Simulation summary

[rev-vdW-DF2] RbMnSb [P4/nmm], on the lattice of RbMnBi: mean distance to the nearest neighbour = 3.074 Å, mean distance from the Sb site to its 4 nearest neighbours = 2.783 Å
[EAM (force field)] Co3Pd5 [P4/mmm] (remark: without LO-TO splitting): highest zone-center phonon = 253 cm⁻¹
[BEEF-vdW] K2NiPbO4 [P2/m, #10]: largest spin moment on one atom = 1.543 μB
[r²SCAN+D3(BJ)] Pt5S2Se4Te4 [P3m1, #156]: lattice constant a = 3.832 Å, density = 9.493 g/cm³, mean distance to the nearest neighbour = 2.561 Å
[DD-r²SCANH] C7H10O5 [P21], at 3 GPa: calculated band gap = 8.64 eV
[DFT-r2SCAN] Rh2Pt5 [C2/m], -1% uniaxial strain along [100]: volume = 14.9 Å³ per atom
[DFT-HSE06] CsGeBiI6 [P312, #149]: lattice constant a = 7.842 Å, lattice constant c = 8.776 Å, density = 4.178 g/cm³, mean distance to the nearest neighbour = 3.124 Å
[MS-B86bl] HfZrSe3Te [Pm, #6]: calculated band gap = 0.00 eV
[SOGGA] NaNiTl2F6 [I4/mmm, #139]: largest spin moment on one atom = 0.765 μB
[PET-OMat-S (machine-learned potential)] B3AlSb3As [Pmm2, #25] (remark: without LO-TO splitting): highest zone-center phonon = 590 cm⁻¹
[DFT-PBEsol] Cd3HgSe4 [R3m, #160]: calculated band gap = 0.00 eV
[RPA@r²SCAN] TiIrSi [P-62m, #189]: formation energy = -0.94 eV per atom
[rev-vdW-DF2] In3GaTe2Se2 [R3m, #160], -1.2% (0001) biaxial strain: volume = 31.1 Å³ per atom
[SOGGA11] Sr4TiCoO8 [Cmmm, #65]: density of states within about 0.4 eV of the Fermi level = 0.322 states/eV per atom, spin polarisation near the Fermi level = -68.91 %, largest spin moment on one atom = 0.700 μB
[DFT-PBEsol] CsHgTlCl6 [P312], +3% uniaxial strain along [11-20], other dimensions held: energy relative to the unstrained cell = 2.212 meV/atom, uniaxial stress, positive in tension = 0.731 GPa
[DFT-HSE06] MnPd3 [P6_3/mmc, #194]: density of states within about 0.2 eV of the Fermi level = 0.518 states/eV per atom, elastic constant C11 = 156.0 GPa, elastic constant C12 = 177.8 GPa, elastic constant C13 = 103.0 GPa, elastic constant C33 = 233.1 GPa, elastic constant C44 = 35.18 GPa
[DFT-PBEsol] Co2Ni3Al4 [Pmmm]: volume = 14.0 Å³ per atom
[DFT-HSE06] BaCu2SiSe4 [I222], +0.8% uniaxial strain along [100]: lattice constant a = 6.516 Å, lattice constant b = 7.548 Å, lattice constant c = 8.300 Å, density = 4.949 g/cm³, mean distance to the nearest neighbour = 2.434 Å, shortest distance from Ba to its first shell of neighbours = 3.387 Å; vs measured: unstrained BaCu2SiSe4 (trigonal): density = 5.281 g/cm³ (single crystal, calculated from X-ray cell)
[MACE-MPA-0 (machine-learned potential)] MoCo3 [P4/mmm, #123]: volume = 12.0 Å³ per atom; vs measured: MoCo3 (P63/mmc): volume = 11.69 Å³/atom (diffraction)
[DFT-PBEsol] Ti2CoAl3 [R-3m]: volume = 14.4 Å³ per atom
[CAM-B3LYP] K4Co7O16 [P21]: volume = 12.4 Å³ per atom
[r²SCAN+D3(BJ)] Pt3PdS8 [R-3m, #166]: calculated band gap = 0.56 eV
[DFT-HSE06] In3AlN2P2 [Cm, #8] (remark: doubtful: it includes the strain energy of another functional's geometry): formation energy = -0.15 eV per atom
[MACE-MPA-0 (machine-learned potential)] ScSbGa2O6 [R3, #146]: formation energy = -2.17 eV per atom
[DFT-PBEsol] theta-Al2O3, uniaxially strained by +1.2% along [100]: hole mass (harmonic mean over directions) = 4.073 m_e, energy relative to the unstrained cell = 0.719 meV/atom, uniaxial stress, positive in tension = 2.259 GPa
[LDA (VWN)] Cs2NaAgF6 [Fm-3m] (remark: doubtful: the average over energy may be far from the value at the Fermi level itself, and can even change the other way): density of states within about 0.2 eV of the Fermi level = 0.927 states/eV per atom
[MGGAC] FeCo2PdN [P4/mmm]: density of states within about 0.2 eV of the Fermi level = 0.527 states/eV per atom, spin polarisation near the Fermi level = -76.45 %, largest spin moment on one atom = 3.097 μB
[SOGGA11] Na4UO5 [I4/m, #87]: calculated band gap = 2.36 eV
[DFT-HSE06] LaCdIn2Al4 [P4/mmm], +1.5% uniaxial strain along [110]: calculated band gap = 0.00 eV
[PBE0] C6H11NSe5 [P1]: calculated smallest direct gap = 3.095 eV
[DFT-PBEsol] CdHgSe2 [P4/mmm, #123], cell parameters taken from CdHgS2: elastic constant C13 = 76.50 GPa, elastic constant C33 = 227.7 GPa, elastic constant C44 = 21.08 GPa, Poisson's ratio (Hill average) = 0.369, longitudinal speed of sound in a polycrystal = 4.237 km/s, transverse speed of sound in a polycrystal = 1.929 km/s
[r²SCAN+D3(BJ)] Hf2VSSe5 [P3m1, #156]: formation energy = -1.31 eV per atom